Within PET-MAD-S 1.6 (machine-learned potential), hexagonal Au₂Pb₃ (No. 194) (-0.5% biaxial strain parallel to (0001)) is found to have an atomic volume of 27.2 A^3/atom.
tetragonal ZrTiPd₂Si₂ (No. 115) was studied in HSE06, where its atomic volume equals 17.5 A^3/atom.
Within LDA+U, trigonal NiPt₃O₈ (No. 164) (+2.25% biaxial strain parallel to (0001)) is found to have an atomic volume of 10.5 A^3/atom.
Within PBEsol, A15 Ti₃Sb is found to have an atomic volume of 17.0 A^3/atom. Experiment gives it a volume of 17.76 Å³/atom (diffraction).
Within r2SCAN, MnPt3Ni12 (P4/mmm) is found to have an atomic volume of 11.7 A^3/atom.
Within HSE06, monoclinic Sr₂LaInTe₄ (No. 10) is found to have an atomic volume of 37.0 A^3/atom.
Within vdW-DF-C09, monoclinic carbon tetrafluoride (No. 15) (P = 8 GPa) is found to have an atomic volume of 9.0 A^3/atom. As measured, CF4 (C2/c) at ambient pressure has a volume of 13.28 Å³/atom (diffraction).
orthorhombic Ni₃Sb₂ (No. 72) was studied in r2SCAN, where its atomic volume equals 15.7 A^3/atom.
Within PET-OMat-S (machine-learned potential), Pb3STe2 (Immm) is found to have an atomic volume of 32.6 A^3/atom.
Within LDA, tetragonal Cd₄ZnS₅ (No. 119) is found to have an atomic volume of 22.8 A^3/atom.
Within r2SCAN, orthorhombic Nb₃Ru₅Cu₄ (No. 47) is found to have an atomic volume of 13.9 A^3/atom.
monoclinic Mn₂Pt₃Ni₃ (No. 8) was studied in PBEsol (remark: not the ground state), where its atomic volume equals 12.8 A^3/atom.
Cs2LiIrO6 (Fm-3m) was studied in r2SCAN, where its atomic volume equals 15.4 A^3/atom.
Within PET-OMat-S (machine-learned potential), monoclinic CaZn₅Se₆ (No. 12) is found to have an atomic volume of 21.3 A^3/atom.
Within MEAM (force field), orthorhombic MnFe₅CoNi (No. 71) (+1.5% biaxial strain parallel to (001)) is found to have an atomic volume of 11.8 A^3/atom.
trigonal Y₂Pt₄PbGa (No. 164) was studied in PBEsol, where its atomic volume equals 19.5 A^3/atom.
Within PBEsol, fergusonite LuNbO4 (C2/c) is found to have an atomic volume of 11.7 A^3/atom.
PtAgF6 (R-3) (+2% uniaxial strain along [1-100]) was studied in r2SCAN, where its atomic volume equals 13.7 A^3/atom.
rhombohedral WHf₃S₄Se₄ (No. 160) was studied in PBEsol, where its atomic volume equals 21.9 A^3/atom.
Within MACE-MPA-0+D3(BJ) (machine-learned potential), monoclinic SnZnO₂ (No. 11) (P = 15 GPa) is found to have an atomic volume of 12.5 A^3/atom.
tetragonal Ni₅Al (No. 123) was studied in PBEsol, where its atomic volume equals 10.8 A^3/atom.
monoclinic Lu₆P₃As₂Bi (No. 12) was studied in PET-OMat-S (machine-learned potential), where its atomic volume equals 23.3 A^3/atom.
Within MACE-MPA-0 (machine-learned potential), tetragonal YbCuIn₅ (No. 123) is found to have an atomic volume of 23.9 A^3/atom.
monoclinic CsLiCdSe₂ (No. 5) was studied in r2SCAN, where its atomic volume equals 28.8 A^3/atom.